DFT results

Q: What does GGA-PBE give for TaNb3As2Bi2 [Pmm2] (remark: doubtful: it includes the strain energy of another functional's geometry)?
A: The formation energy is -0.06 eV atom⁻¹.

Q: What does SevenNet-l3i5 (machine-learned potential) give for ordered Na0.5Li0.5C [Imm2]?
A: The formation energy is 0.11 eV atom⁻¹.

Task: estimate the GGA-PBE result for PtIrSi [F-43m].
Answer: atomic volume 15.3 Å³/atom

Q: What does LDA give for SrNbSbS6 [P312] (uniaxial [0001] strain of +3%, laterally clamped) (remark: doubtful)?
A: The DOS within ~0.2 eV of EF is 0.083 states/eV per atom.

Task: estimate the SevenNet-0+D3(BJ) (machine-learned potential) result for gold monoiodide [F-43m].
Answer: atomic volume 32.9 Å³/atom
In the lab, AuI (P42/ncm) shows a volume of 32.48 Å³/atom (diffraction).

Task: estimate the GGA-PBEsol result for B2 NiTi [Pm-3m].
Answer: D_calc 6.771 g/cc, ⟨dNN⟩ 2.570 Å, a-axis lattice constant 2.968 Å and shortest Ni nearest-neighbor distance 2.570 Å
Measurements on it find a density of 6.5 g/cm³ (β) and a = 3.019 Å (CsCl type).

Q: What does PBE+D3 give for dipotassium sodium hexafluoroaluminate [Fm-3m] (under biaxial strain of +1.5% in the (111) plane)?
A: The electron effective mass is 0.54 m₀.

Q: What does PET-OMat-S (machine-learned potential) give for L10 FePd [P4/mmm]?
A: The min. optical phonon freq. at Γ (imag. as negative) is 193.8 1/cm.

Q: What does PBE0 give for cubic aluminium phosphide (under biaxial strain of +0.8% in the (110) plane)?
A: The computed Eg (direct) is 4.581 eV.
Experiment gives unstrained AlP (F-43m) a smallest direct gap of 3.55 eV (300 K).

Task: estimate the GGA-PBE result for Cd2ZnTe3 [P3m1].
Answer: D_calc 5.537 g/cc, ⟨dNN⟩ 2.762 Å, a-axis lattice constant 4.558 Å, unit-cell parameter c 11.22 Å and ⟨d⟩ from the Te site to its 4 NNs 2.797 Å

Task: estimate the r²SCAN result for TiZn2 [Fd-3m].
Answer: net magnetic moment μ 0.44 μB/atom

Task: estimate the GGA-PBE result for Ca2BiNbO6 [Pmm2] (remark: doubtful).
Answer: electron effective mass 2.31 m₀

Q: What does GGA-PBE give for Pd2Au [Immm] (sheared by +6.75% between the [100] and [010] axes)?
A: The min. optical phonon freq. at Γ (imag. as negative) is 87.78 1/cm.

Task: estimate the GGA-PBEsol result for LaCoMnSi2 [I-4m2].
Answer: net magnetic moment μ 0.10 μB/atom

Q: What does GGA-PBE give for NbV [Pm-3m]?
A: The D_calc is 7.517 g/cc, the ⟨dNN⟩ is 2.743 Å, the a-axis lattice constant is 3.167 Å and the ⟨d⟩ from the V site to its 8 NNs is 2.743 Å.

Q: What does LAK give for Ti4CN3 [C2/m] (uniaxial [100] strain of +1.6%, laterally clamped)?
A: The computed energy gap is 0.00 eV.

Q: What does PET-MAD-S 1.6 (machine-learned potential) give for In2GaSb3 [Imm2]?
A: The G_VRH is 23.22 GPa, the E_VRH is 59.22 GPa, the Hill-averaged Poisson ratio is 0.275, the Vickers hardness (empirical model) is 3.506 GPa, the aggregate compressional wave velocity VP is 3.657 km/s and the S-wave velocity of the polycrystalline material is 2.037 km/s.

Q: What does GGA-PBEsol give for rutile hafnia [P42/mnm] (uniaxial [100] strain of +2.4%)?
A: The atomic volume is 12.4 Å³/atom.
When unstrained HfO2 (P21/c) is measured, the volume is 11.53 Å³/atom (diffraction).

Task: estimate the GGA-PBEsol result for Hf2ZrTiSi4 [Pm] (under biaxial strain of -0.75% in the (100) plane).
Answer: DOS within ~0.2 eV of EF 0.270 states/eV per atom, energy relative to the unstrained structure 2.030 meV/atom and average in-plane stress (tensile positive) -2.572 GPa

Q: What does PET-OMAD-S (machine-learned potential) give for Hf2CS MAX phase [P63/mmc]?
A: The formation energy is -1.45 eV atom⁻¹.

Q: What does r²SCAN give for MoZrCN [P4/mmm]?
A: The bulk modulus is 288 GPa.

Task: estimate the GGA-PBE result for NbWO4 [Cmmm].
Answer: maximum distance from Nb to its first-shell neighbors 2.090 Å

Q: What does GGA-PBE give for PbCdS2 [P3m1] (P = 3 GPa)?
A: The computed Eg (direct) is 1.875 eV.

Q: What does revTPSS give for Mo2Si3C5 [P3m1] (remark: doubtful: it includes the strain energy of another functional's geometry)?
A: The formation energy is 0.14 eV atom⁻¹.